scheelite-type KTcO4 (I41/a), at 3 GPa
functional: MACE-MPA-0 (machine-learned potential)
volume: 16.6 Å³/atom
expt.: KTcO4 (I41/a) at ambient pressure: volume 16.99 Å³/atom (diffraction)

Sc2CS (R3m)
functional: PET-MAD-S 1.6 (machine-learned potential)
volume: 20.0 Å³/atom

kesterite copper zinc tin sulfide, ε_[001] = +1%, uniaxial
functional: PBEsol
volume: 19.5 Å³/atom
expt.: unstrained Cu2ZnSnS4 (I-4): volume 20.02 Å³/atom (293 K, diffraction)

Ga2B2N3Sb (Pmm2, orthorhombic)
functional: vdW-DF-C09
density of states within about 0.2 eV of the Fermi level: 0.130 states/eV per atom

NiPt2CoSi4 (Pm, monoclinic)
functional: r2SCAN
density: 9.626 g/cm³
mean distance to the nearest neighbour: 2.319 Å
lattice constant a: 5.278 Å
lattice constant b: 3.455 Å
lattice constant c: 5.866 Å
β of the conventional cell: 90.51 °

AlTaTiC (P-3m1, trigonal), +3% biaxial strain parallel to (0001)
functional: r2SCAN
density of states within about 0.2 eV of the Fermi level: 0.293 states/eV per atom

wurtzite gallium antimonide
functional: LDA
remark: without LO-TO splitting
highest zone-center phonon frequency: 229 cm-1
expt.: GaSb (zinc blende, F-43m): highest zone-centre phonon 225.6 cm⁻¹ (Raman scattering)

Al2Ga4Sb2PN3 (Pm, monoclinic), uniaxial [001] strain of +2.4%, laterally clamped
functional: MACE-MPA-0 (machine-learned potential)
energy relative to the unstrained cell: 3.759 meV/atom
uniaxial stress, positive in tension: 2.576 GPa

BaPbZr2O6 (Pmm2), -1.5% uniaxial strain along [001]
functional: MACE-MPA-0 (machine-learned potential)
energy relative to the unstrained cell: 1.877 meV/atom
uniaxial stress, positive in tension: -2.765 GPa

ordered Ga0.2Al0.8Sb (Cm, monoclinic), +2.4% biaxial strain parallel to (100)
functional: PBE
lattice constant a: 14.61 Å
lattice constant b: 4.517 Å
lattice constant c: 11.04 Å
density: 4.181 g/cm³
mean distance to the nearest neighbour: 2.706 Å
shortest distance from Sb to its first shell of neighbours: 2.703 Å

ordered Ga0.5In1.5O3 (Pm, monoclinic), ε_[100] = +3%, uniaxial
functional: PBEsol
remark: doubtful
hole mass (harmonic mean over directions): 1.969 m_e

SnMo3S5Se3 (P3m1, trigonal), uniaxial [11-20] strain of -3%, laterally clamped
functional: PBE+D3(BJ)
mean distance to the nearest neighbour: 2.473 Å
shortest distance from Se to its first shell of neighbours: 2.517 Å
longest distance from Se to its first shell of neighbours: 2.545 Å

ordered TiS0.5Se1.5, two-dimensional structure
functional: PBE
work function: 5.45 eV

ordered In0.5Ga0.5Te (I222, orthorhombic), -1.5% biaxial strain parallel to (001)
functional: PET-MAD-S 1.6 (machine-learned potential)
volume: 30.4 Å³/atom

tetragonal strontium hafnate
functional: PBEsol
remark: without LO-TO splitting
highest zone-center phonon frequency: 827 cm-1

TaScBa2O6 (P4/mmm, tetragonal)
functional: PET-OMat-S (machine-learned potential)
shear modulus (Hill average): 90.72 GPa
Young's modulus (Hill average): 224.2 GPa
elastic constant C11: 288.2 GPa
elastic constant C12: 84.82 GPa
elastic constant C13: 78.31 GPa
elastic constant C33: 223.3 GPa

MoW2O9 (P-3m1, trigonal)
functional: PBEsol
lattice constant a: 5.378 Å
lattice constant c: 6.584 Å
density: 6.119 g/cm³
mean distance to the nearest neighbour: 1.899 Å
shortest distance from O to its first shell of neighbours: 1.895 Å
longest distance from O to its first shell of neighbours: 1.904 Å

WO3 (Pm-3m), -4.5% uniaxial strain along [001]
functional: r2SCAN
remark: doubtful
lowest optical phonon at the zone centre (negative if imaginary): -378.9 cm⁻¹

GeSc2SeTe3, sheet, -0.5% biaxial strain in its plane
functional: rev-vdW-DF2
remark: doubtful
ionization energy: 4.91 eV

Rh3OsB8 (Amm2, orthorhombic), -2.4% biaxial strain parallel to (001)
functional: LDA
lattice constant a: 4.501 Å
lattice constant b: 5.655 Å
lattice constant c: 8.074 Å
density: 9.462 g/cm³
mean distance to the nearest neighbour: 1.869 Å
shortest distance from Os to its first shell of neighbours: 2.136 Å

CdPb3S4 (Pmmm, orthorhombic), +2% biaxial strain parallel to (001)
functional: revPBE
calculated band gap: 0.27 eV

ordered PdTe0.5Se0.5S (P21, monoclinic), at a pressure of 4 GPa
functional: rVV10
lattice constant a: 6.222 Å
lattice constant b: 6.144 Å
lattice constant c: 6.272 Å
density: 6.697 g/cm³
mean distance to the nearest neighbour: 2.421 Å
shortest distance from S to its first shell of neighbours: 2.280 Å

ordered Ta0.5Nb0.5N (P-6m2, hexagonal)
functional: PET-MAD-S 1.6 (machine-learned potential)
shear modulus (Hill average): 184.8 GPa
Young's modulus (Hill average): 447.6 GPa
elastic constant C11: 497.0 GPa
elastic constant C12: 182.9 GPa
elastic constant C13: 92.14 GPa
elastic constant C33: 595.8 GPa

Zr3N4 (zirconium(IV) nitride) (Fd-3m, cubic)
functional: LDA
remark: doubtful
density: 6.022 g/cm³
expt.: Zr3N4 (cubic (c-Zr3N4), I-43d): density 7.15 g/cm³